Simulation summary

compound, space group, case, functional, remark, result, lab value
monobromosilane, Cmc21, under 1 GPa pressure, HSE06+D3, -, longest distance from Br to its first shell of neighbours 2.240 Å; change in volume -11.81 %, -
rhombohedral lanthanum aluminium oxide, -, (0001) in-plane biaxial strain of -4.5%, PBEsol, -, lowest optical phonon at the zone centre (negative if imaginary) -121.3 cm⁻¹; mean electronic relative permittivity 4.870; long-wavelength refractive index (mean over directions) 2.207; birefringence (extraordinary less ordinary index) -0.001, "unstrained LaAlO3 (R-3c): refractive index = 2 (at 1240 nm, spectroscopic ellipsometry); unstrained LaAlO3 (perovskite, R-3c): electronic permittivity = 4.51 (single crystal, FTIR reflectivity with factorized TO-LO fit)"
2H-tantalum(IV) selenide, P63/mmc, -, rVV10, without LO-TO splitting, top optical phonon 249 cm-1, -
ordered SrCaSi0.5Ge0.5O4, C2, -, vdW-DF-cx, doubtful: it includes the strain energy of another functional's geometry, energy of mixing from Sr4SiGeO8 and Ca4SiGeO8 in the F222 structure -2.146 meV/atom, -
AgCdCl3, P-31m, -, GW (G0W0 from r²SCAN), -, calculated band gap 4.24 eV, -
LuOH, R-3m, -, PBEsol, -, hole mass (harmonic mean over directions) 0.741 m_e; shear modulus (Hill average) 63.12 GPa; Young's modulus (Hill average) 162.3 GPa; elastic constant C11 228.3 GPa; elastic constant C12 103.5 GPa, -
diindium trisulfide, I41md, -, SCAN+rVV10, -, volume 29.7 Å³/atom, In2S3 (R-3c): volume = 21.83 Å³/atom (diffraction)
GaInZnSe3Te, P1, -, PBEsol+U, -, volume 26.6 Å³/atom, -
ordered BaSrTiTe3.5Se0.5, P1, -, HSE06, -, calculated band gap 1.91 eV, -
AlTiO3, R-3, -, MACE-MPA-0 (machine-learned potential), -, lowest optical phonon at the zone centre (negative if imaginary) 177.5 cm⁻¹, -
PtBa4P, P2/m, (010) in-plane biaxial strain of -0.5%, rSCAN, -, calculated band gap 0.00 eV, -
ordered In0.25Al0.75Sb0.25As0.75, P3m1, (10-10) in-plane biaxial strain of +1.5%, PET-OMat-S (machine-learned potential), without LO-TO splitting, top optical phonon 344 cm-1, -
Ga4HgP4Se, R3m, -, r²SCAN+rVV10, doubtful: it includes the strain energy of another functional's geometry, energy of formation -0.43 eV/atom, -
ordered Hf0.5Zr0.5Cu2, F-43m, -, LDA, -, calculated band gap 0.00 eV, -
Al3Nb5, Cmmm, -, HSE06, -, energy of formation -0.32 eV/atom, -
ordered Cs0.5Rb0.5NaSe, P4mm, -, r2SCAN, -, lowest optical phonon at the zone centre (negative if imaginary) 54.16 cm⁻¹; mean electronic relative permittivity 3.652; long-wavelength refractive index (mean over directions) 1.911; birefringence (extraordinary less ordinary index) -0.005, -